1. TiNbSi2 (R-3m): r²SCAN D(E) averaged from about 0.2 eV below to about 0.2 eV above EF 0.565 states/eV per atom, mean magnitude of the group velocity on the Fermi surface 3.842 10⁵ m/s
2. Sn2GeSi3N8 (Pm), +3.6% biaxial strain in the (001) plane: GGA-PBEsol longest Sn–X distance (X = first-shell neighbor) 2.063 Å, out-of-plane strain ε⊥ for the (001) orientation -2.967 %
3. Si2CGe (Cm), +2% biaxial strain in the (001) plane, other dimensions held: GGA-PBEsol nearest-neighbor distance averaged over all atoms 2.056 Å, shortest Ge–X distance (X in the first shell) 2.317 Å, longest Ge–X distance (X = first-shell neighbor) 2.476 Å
4. hexagonal yttrium oxide (P-3m1): GGA-PBE ρ 5.451 g/cm^3, nearest-neighbor distance averaged over all atoms 2.280 Å, lattice parameter a 3.670 Å, unit-cell edge length c 5.898 Å, ⟨dNN⟩ (Y site, 7-fold coordination) 2.385 Å [measured: Y2O3 (Ia-3): density 5.01 g/cm³ (theoretical density)]
5. rock-salt yttrium nitride (Fm-3m): PET-OMat-S (machine-learned potential) (remark: without LO-TO splitting) maximum zone-center phonon frequency (no LO-TO splitting) 168 cm^-1
6. Zn5S4Se (I-4m2), +2.4% biaxial strain in the (001) plane, other dimensions held: r²SCAN CBM effective mass 0.17 m_e
7. TiTa (Pm-3m): GGA-PBEsol D(E) averaged from about 0.2 eV below to about 0.2 eV above EF 1.960 states/eV per atom, mean magnitude of the group velocity on the Fermi surface 3.833 10⁵ m/s, energy per atom referenced to the P-3m1 structure -52.74 meV per atom
8. molybdenum disulfide, ultrathin sheet, +0.5% uniaxial strain along a shortest lattice vector: GGA-PBEsol CBM effective mass 0.44 m_e
9. tetragonal BiOBr (P4/nmm): PBE+D3(BJ) directionally averaged hole effective mass (harmonic mean) 1.019 m_e
10. diamond (carbon): CHGNet 0.3.0 (machine-learned potential) VRH shear modulus G 245.6 GPa, VRH Young's modulus 586.0 GPa, c11 554.6 GPa, c12 199.8 GPa, c44 305.4 GPa, Poisson's ratio (Hill) 0.193 [measured: shear modulus 535 GPa (diamond, isotropic average), Young's modulus 1000 GPa (diamond, 298 K), C11 1076.4 GPa (cubic, 298 K), C12 125 GPa (diamond, 300 K), C44 577.6 GPa (diamond, single crystal, 13C isotope (99.2%)), Poisson's ratio 0.07 (diamond, indenter)]
11. ScGaAl2N4 (Pm), +0.8% biaxial strain in the (001) plane: PET-MAD-S 1.6 (machine-learned potential) strain energy Es 1.482 meV per atom, ⟨σ∥⟩ (tension positive) 2.542 GPa
12. TaW3C2 (P63/mmc): SevenNet-0 (machine-learned potential) volume 12.8 Å³ per atom
13. HgSc2S4 (P-42m): PET-OMAD-S+D3(BJ) (machine-learned potential) (remark: without LO-TO splitting) maximum zone-center phonon frequency (no LO-TO splitting) 370 cm^-1
14. SnPtTe4, sheet: GGA-PBEsol WF 4.83 eV
15. moissanite-6H (silicon carbide): GGA-PBEsol volume 10.3 Å³ per atom [measured: volume 10.36 Å³/atom (6-layer polytype, diffraction)]
16. Mn2Ir4HgGe (R-3m): SevenNet-l3i5 (machine-learned potential) volume 14.8 Å³ per atom